Simulation summary

Q: What does PBE give for a 2D slab of lead selenide in Cmcm, #63 (1-layer slab)?
A: The computed direct band gap is 1.332 eV.
In experiments on bulk PbSe (rocksalt, Fm-3m), the smallest direct gap is 0.29 eV (300 K, direct).

Q: What does HSE06 give for a (0001)-oriented surface of beta-tin nitride (film thickness 8.6 Å) (remark: doubtful: the cell's symmetry or starting geometry may have kept it from a lower structure)?
A: The computed direct band gap is 1.022 eV.
Measurements on bulk Sn3N4 (Fd-3m) find a band gap of 1.6 eV (powder, soft X-ray absorption and emission spectroscopy).

Q: What does PBEsol give for a (11-20)-oriented slab of CaPbTe2 (parent-cubic {110} orientation, thickness of about 9 Å, with replacement of the outermost tellurium by selenium)?
A: The computed direct band gap is 1.641 eV.

Q: What does PW91 give for zinc-blende SiGe?
A: The computed direct band gap is 1.529 eV.